First-principles data

According to DFT-r2SCAN, Ce<sub>2</sub>MnCoSb<sub>2</sub>O<sub>2</sub> (space group #6) has a volume of 19.9 Å³/atom. According to DFT-r2SCAN, Zr5BiP2 (space group I4/mcm) has a volume of 19.9 Å³/atom. According to DFT-r2SCAN, SrPtSn<sub>2</sub> (space group #11) has a volume of 26.3 Å³/atom. According to DFT-r2SCAN, La<sub>2</sub>Nb<sub>3</sub>O<sub>8</sub>S<sub>2</sub> (space group #58) has a volume of 15.0 Å³/atom. According to r2SCAN+rVV10, CsGaGeSe<sub>3</sub> (space group #63) has a volume of 28.8 Å³/atom. At the DFT-r2SCAN level, HfP2O7 (space group Pnnm) shows a volume of 15.5 Å³/atom. According to DFT-r2SCAN, Ba<sub>2</sub>SrCa (space group #47) has a volume of 57.8 Å³/atom. According to DFT-r2SCAN, VMnGa<sub>2</sub> (space group #123) has a volume of 14.2 Å³/atom. According to DFT-r2SCAN, V<sub>14</sub>MoAl (space group #65) has a volume of 13.7 Å³/atom. At the DFT-r2SCAN level, LaPtAs (space group #194) shows a volume of 22.5 Å³/atom. According to r2SCAN+U+rVV10, CuIBr (space group P21/c) has a volume of 29.2 Å³/atom. According to r2SCAN+rVV10, C<sub>11</sub>H<sub>9</sub>AgCl<sub>4</sub>N<sub>2</sub>O<sub>2</sub> (space group #4) has a volume of 11.6 Å³/atom. According to DFT-r2SCAN, Ag<sub>3</sub>Zn<sub>2</sub> (space group #43) has a volume of 16.0 Å³/atom. According to r2SCAN+rVV10, Ba<sub>2</sub>AgAlS<sub>4</sub> (space group #14) has a volume of 25.3 Å³/atom. According to DFT-r2SCAN, K<sub>3</sub>Li(SeO<sub>3</sub>)<sub>2</sub> (space group #164) has a volume of 16.6 Å³/atom. According to DFT-r2SCAN, TiTa<sub>3</sub>Cr<sub>8</sub> (space group #156) has a volume of 13.6 Å³/atom. At the DFT-r2SCAN level, UPuRuPd (space group #216) shows a volume of 17.4 Å³/atom. According to DFT-r2SCAN, CuMgSbSe<sub>3</sub> (space group #11) has a volume of 23.3 Å³/atom. According to r2SCAN+U, In<sub>2</sub>Nb<sub>6</sub>VCl<sub>18</sub> (space group #148) has a volume of 22.9 Å³/atom. According to DFT-r2SCAN, NbCuGa (space group #139) has a volume of 14.8 Å³/atom. At the DFT-r2SCAN level, Mn<sub>14</sub>FeCo (space group #123) shows a volume of 13.8 Å³/atom. According to DFT-r2SCAN, ZrTi<sub>4</sub>In (space group #65) has a volume of 18.9 Å³/atom. At the DFT-r2SCAN level, Li4SrBi2 (space group R-3m) shows a volume of 24.6 Å³/atom. According to DFT-r2SCAN, NbMnIr<sub>6</sub> (space group #187) has a volume of 14.4 Å³/atom. At the DFT-r2SCAN level, LaY<sub>6</sub>In (space group #123) shows a volume of 31.8 Å³/atom. At the DFT-r2SCAN level, Ba<sub>2</sub>InV<sub>3</sub>O<sub>11</sub> (space group #14) shows a volume of 14.9 Å³/atom. At the DFT-r2SCAN level, Na3Sr2TaO6 (space group C2/m) shows a volume of 14.3 Å³/atom. At the r2SCAN+rVV10 level, CsNaTl<sub>2</sub>Cl<sub>4</sub> (space group #74) shows a volume of 32.3 Å³/atom. At the r2SCAN+U level, Ba3CaCo2O8 (space group P-3m1) shows a volume of 16.2 Å³/atom. According to r2SCAN+rVV10, C<sub>6</sub>H<sub>4</sub>ClN<sub>3</sub> (space group #43) has a volume of 11.1 Å³/atom. As measured, it has a volume of 11.94 Å³/atom (293 K, diffraction). According to DFT-r2SCAN, Ag<sub>5</sub>In<sub>2</sub>Ga<sub>4</sub> (space group #12) has a volume of 19.2 Å³/atom. At the r2SCAN+rVV10 level, RbNpSe<sub>2</sub> (space group #166) shows a volume of 32.0 Å³/atom.